## 1T-niobium ditelluride
HSE06+D3(BJ) results
average volume per atom: 24.1 Å³ per atom
expt.: NbTe2 (C2/m): volume 26.20 Å³/atom (diffraction)

## Li2CdSTe [P3m1, trigonal], +1.5% biaxial strain in the (0001) plane
PET-OMat-S (machine-learned potential) results
average volume per atom: 23.2 Å³ per atom

## Pb5SnZnSe7 [R3m, rhombohedral], -1% uniaxial strain along [0001]
PET-OMAD-S (machine-learned potential) results
average volume per atom: 26.4 Å³ per atom

## Ru3Al2Si [Cmmm, orthorhombic], +1.5% biaxial strain in the (100) plane
PBEsol results
average volume per atom: 13.1 Å³ per atom

## Ta2Ir [I4/mmm, tetragonal], +2% uniaxial strain along [001]
r2SCAN results
average volume per atom: 16.9 Å³ per atom

## Hf4GaGeB2 [P-6m2, hexagonal]
PET-MAD-S 1.6 (machine-learned potential) results
average volume per atom: 17.1 Å³ per atom

## Ba3SrGe2O6 [P-3m1, trigonal], -2% biaxial strain in the (10-10) plane
r2SCAN results
average volume per atom: 18.3 Å³ per atom

## Zr6O2N [P-31m]
OFR2 results
average volume per atom: 16.0 Å³ per atom

## TaRh2Al [P4/mmm, tetragonal], -2% uniaxial strain along [110]
rev-vdW-DF2 results
average volume per atom: 14.4 Å³ per atom

## Pb2SeTe [P3m1, trigonal]
HSE06 results
average volume per atom: 40.2 Å³ per atom

## Zr2ScFe2Cu [I4mm, tetragonal], +1.2% biaxial strain in the (110) plane
r2SCAN results
average volume per atom: 16.3 Å³ per atom

## Rh4Co5 [I4/mmm]
SOGGA results
average volume per atom: 11.8 Å³ per atom